Simulation summary

compound	symmetry	case	observed	theory	remark	calculated Eg [eV]
In2SeS	P-6m2	-	-	r²SCAN	-	0.91
ordered In1.5Ga0.5O3	R3	(0001) plane strained biaxially by -0.75%	-	HSE06@PBE	-	3.04
Pb2SnS4	Ama2	-	-	HSE06@PBE	-	2.43
TiSn3S8	Cmmm	external pressure of 1.5 GPa	-	GGA-PBEsol	-	0.00
TaSbO5	Pm	+2.4% uniaxial strain parallel to [010]	-	GGA-PBE	-	0.75
ordered Ge0.5Si0.5O2	Cmmm	-	-	HSE06@PBE	-	5.04
SnSi2	Imm2	-	-	PBE0@PBE	-	1.41
YCdInO4	R3m	-	-	r²SCAN	-	1.45
Ti3Se2O4	C2	(001) plane strained biaxially by +1.5%	-	PBE0	-	3.04
Mn	Im-3m	-	Mn (P4132): band gap 0 eV (a metal, no gap)	WC	not the ground state	0.00
α-quartz SiO2	P3_221	-1% uniaxial strain parallel to [11-20]	unstrained SiO2 (quartz, P3121): band gap 9.3 eV (single crystal, 298 K, indirect)	GGA-PBEsol	-	5.71
WRe	R-3m	at 16 GPa	-	GGA-PBE	-	0.00
Ta3V7Ge6	P-62m	+4.5% biaxial strain in the (10-10) plane	-	GGA-PBE	-	0.00
ordered CdS0.5Se0.5	R3m	-	-	HSE06@PBE	-	1.51
monoclinic GaAlO3	C2/m	+1.6% uniaxial strain along [100], other dimensions held	GaAlO3 (alloy, R-3c): band gap 6.45 eV (film, XPS energy-loss onset)	HSEsol	-	5.03
rock-salt SrSe	Fm-3m	-	band gap 3.81 eV (NaCl type, single crystal, 2 K, indirect, X conduction band to Γ valence band)	PBE0	-	4.13
4H-CdI2	P6_3mc	-	band gap 3.47 eV (an indirect gap, at an unstated temperature, from the absorption edge)	PBE+D3+SOC	-	1.94
CuF2	Pbca	-	-	rVV10	-	0.84
Na3AlCSe	Ima2	-	-	HSE06@PBE	-	1.22
RhCuAl	Imma	external pressure of 12 GPa	-	revPBE	-	0.00
Ge2Sb2Te5	Cm	(001) plane strained biaxially by -2%	unstrained Ge2Sb2Te5 (alloy, P-3m1): optical gap 0.57 eV (optical measurement)	GGA-PBE	-	0.00
Cd6SSe5	R3	-	-	optB88-vdW	-	0.62
Hf5C5O2	C2/m	-	-	DFT-LDA	-	0.00
NaLiBi2O6	R3	in the unit cell of NaLiNb2O6	-	HSE06@PBE	-	2.86
ordered HfSe1.25Te0.75	Cm	ordered, space group Cm, 46% unlike pairs	-	RPBE	-	0.00
AgMgHBr2	P2/m	in the unit cell of NaMgHBr2	-	PBEsol0	-	3.62
GaAl2N3	P3m1	-	GaAl2N3 (alloy, P63mc): band gap 4.87 eV (film, optical transmittance and reflectance)	GW (G₀W₀@PBE)	-	3.96
ordered Hf0.5Zr0.5O	P321	-	-	GGA-PBE	-	0.00
Sr	Im-3m	(001) plane strained biaxially by -0.8%	unstrained Sr (phase not stated): band gap 0 eV (metallic, no gap)	GGA-PBEsol	-	0.00
ordered MgSe0.25Te0.75	P3m1	(0001) plane strained biaxially by -0.5%	-	HSE06@PBE	-	2.87
MnSe	Cmc2_1	-	MnSe (NaCl type, Fm-3m): band gap 2.5 eV	GGA-PBEsol	-	1.33
HfSSe	P3m1	under +4.5% shear between [1-100] and [11-20]	-	PBE+D3(BJ)	-	0.31